With r²SCAN, we obtain for Sr₂Pd₄Ge₃P in P4̄m2, tetragonal a small-sphere absorption in water over the 400–700 nm range of 34 μm²/μm³ and a small-sphere absorption in water over the 700–1350 nm range of 4.3 μm²/μm³.
Calculations on Ti₄V₂In₅ in P2/m, monoclinic with r²SCAN (remark: metallic, and in good metals electrons carry most of the heat) yield a Pugh ratio (K/G) of 1.70, a vl of 4.92 km/s, a shear wave velocity of 2.83 km/s, an average elastic wave velocity vm of 3.14 km/s, a Debye temperature θD of 351 K and a minimum phonon thermal conductivity of 0.83 W m⁻¹ K⁻¹.
With r²SCAN, we obtain for La₂NiGaSi₂ in Imm2, orthorhombic a stiffness coefficient c11 of 140 GPa, a stiffness coefficient c12 of 60.9 GPa, a stiffness coefficient c13 of 56.7 GPa, a stiffness coefficient c22 of 155 GPa, a stiffness coefficient c23 of 47.0 GPa and a stiffness coefficient c33 of 181 GPa.
With r2SCAN+rVV10, we obtain for C₄H₆CuO₆ in P2₁/c, monoclinic a pressure derivative of the band gap of -84.8 meV/GPa, a calculated ∂Eg/∂(ln V) of 1.17 eV, a calculated derivative of the smallest direct gap with respect to ln V of 1.21 eV, a d ln M/d ln V of 0.02 and a bulk modulus (K) of 13.8 GPa.
With r2SCAN+rVV10, we obtain for Ca₃EuI₈ in R3̄m, rhombohedral an electron mass m* in the basal (ab) plane of 0.62 m_0 and an electron effective mass along c of 0.95 m_0.
With r²SCAN, we obtain for Y₂Pt₃AlSi₄ in P4̄m2, tetragonal a stiffness coefficient c11 of 212 GPa, a stiffness coefficient c12 of 89.9 GPa, a stiffness coefficient c13 of 141 GPa, a stiffness coefficient c33 of 209 GPa, a stiffness coefficient c44 of 67.1 GPa and a stiffness coefficient c66 of 55.8 GPa.
Calculations on Cs₂Zn₃Se₄ in Ibam, orthorhombic with r2SCAN+rVV10 yield a mh* along b of 1.6 m_0, a hole effective mass along [100] of 1.6 m_0 and a hole effective mass along c of 2.4 m_0.
With r2SCAN+U, we obtain for R-phase bismuth iron oxide a B0 of 112 GPa. In experiments on BiFeO3 (R3c), the bulk modulus is 100 GPa (powder, synchrotron XRD in a diamond anvil cell at room temperature).
Calculations on ordered W₀.₈Mo₀.₂Cr in P4/mmm, tetragonal with r²SCAN yield a m(Mo) of -0.19 μ_B.
With r²SCAN, we obtain for Sr₃Au₂Zn₄ in C2/m, monoclinic a width of the hyperbolic frequency range of 0.00 eV and an avg. Im ε_inter for λ from 800 to 2500 nm of 23.
With r²SCAN, we obtain for ordered Ag₂Te₀.₅S₀.₅ in C2/c, monoclinic a CIELAB lightness L* of 64, an a* value of 1, a b* of 3 and a chroma C* of 4.
Calculations on Y₄AlS₃ in Cmmm, orthorhombic with r²SCAN yield an occupation n_4d per Y atom of 2.1, an occupation n_3p per Al atom of 2.4, an EF-referenced center of mass of the occupied Al 3p partial DOS of -1.28 eV, an occupation n_3p per S atom of 4.7 and an EF-referenced center of mass of the occupied S 3p partial DOS of -5.11 eV.
Calculations on C₁₆H₈Fe₃N₂O₈S₂ in P1̄, triclinic with r2SCAN+rVV10 yield an E_hull of 297 meV/atom, an atomisation energy per atom of 5.39 eV/atom and a crystallographic density Dx of 2.00 g cm⁻³.
Calculations on HfRh4Zn3 in P4/mmm with r²SCAN yield a Fermi-level DOS projected onto Hf 5d orbitals (per eV per Hf atom) of 0.25, a Fermi-level DOS projected onto Rh 4d orbitals (per eV per Rh atom) of 0.42 and a Fermi-level DOS projected onto Zn 3d orbitals (per eV per Zn atom) of 0.011.
Calculations on K₂Li₂ThTe₄ in C2/m, monoclinic with r2SCAN+rVV10 shifted to the HSE06 gap yield a long-wavelength index of refraction of 2.43, an ion-clamped dielectric constant of 5.91, an optical constant n at 589 nm of 2.78, a long-wavelength Δn of 0.086, a birefringence value (Δn) at λ = 589 nm of 0.158 and a photon energy hν at the 1 per micron onset of direct absorption of 2.16 eV.
Calculations on La₈RhZn₂ in C2/m, monoclinic with r²SCAN yield an interband imaginary permittivity ε″ at 3 eV of 11 and an interband imaginary permittivity ε″ at 5 eV of 4.9.
With r²SCAN, we obtain for Cu₄Au₃Al in Immm, orthorhombic a reflectance (λ = 450 nm) of 49 %, a reflectance (λ = 550 nm) of 64 %, a reflectance (λ = 633 nm) of 79 % and a reflectance (λ = 650 nm) of 82 %.
With r2SCAN+rVV10, we obtain for Ca₆Se₅ in C2/m, monoclinic a number of electrons outside the atoms per formula unit of 0.91.
Calculations on AgIn₇ in Fm3̄m, cubic with r²SCAN yield a reflectance (λ = 450 nm) of 89 %, a reflectance (λ = 550 nm) of 91 %, a reflectance (λ = 633 nm) of 90 % and a reflectance (λ = 650 nm) of 90 %.
With r²SCAN, we obtain for YPt₂CuSi₂ in P3̄m1, trigonal a small-sphere absorption in water over the 400–700 nm range of 26 μm²/μm³ and a small-sphere absorption in water over the 700–1350 nm range of 3.9 μm²/μm³.
Calculations on ScPd₆Cu₅ in Cmmm, orthorhombic with r²SCAN yield a rigidity modulus of 47.7 GPa, a Young's modulus (Y) of 131 GPa, a Poisson ratio of 0.37, a crystallographic density Dx of 10 g cm⁻³, a bulk modulus (K) of 164 GPa and an AU of 4.7.
Calculations on BaAg2Se2 in C2/c with r2SCAN+rVV10 yield an energy separation ΔE to the next valence band of 0.33 eV.
With HSE, we obtain for Ag8GeS6 in Pmn21 a calculated bandgap energy of 1.19 eV. In the lab, Ag8GeS6 (Pna21) shows a band gap of 1.4 eV (single crystal).
Calculations on K2FeNp3O12 in C2/m with r²SCAN yield a formation energy of -2.58 eV/atom.